Calculated properties

Within HSEsol, Mg₁₄Cd₇Zn₁₃PdSe₃₅ [P1] is found to have a formation enthalpy of -1.01 eV atom⁻¹.
HgZn₃Te₄ [I4̄2m] was studied in DFT-r2SCAN, where its formation enthalpy equals -0.47 eV atom⁻¹.
TaNiPd4Au4 [C2/m] was studied in DFT-r2SCAN, where its formation enthalpy equals -0.20 eV atom⁻¹.
Within DFT-r2SCAN, ThZnAsN [R3̄m] is found to have a formation enthalpy of -1.32 eV atom⁻¹.
GdAg₇ZnSn₃Te₄Se₈ [P1] was studied in r2SCAN+rVV10, where its formation enthalpy equals -0.36 eV atom⁻¹.
Within r2SCAN+rVV10, NaSrSn₃GeAs₄ [R3m] is found to have a formation enthalpy of -0.45 eV atom⁻¹.
Within DFT-r2SCAN, PdSn₂ [Cmce] is found to have a formation enthalpy of -0.33 eV atom⁻¹. Experiment gives PdSn2 (I41/acd) a formation enthalpy of -150 kJ/mol (at 300 K, by direct drop calorimetry).
Ti₃O [P312] was studied in DFT-r2SCAN, where its formation enthalpy equals -1.52 eV atom⁻¹.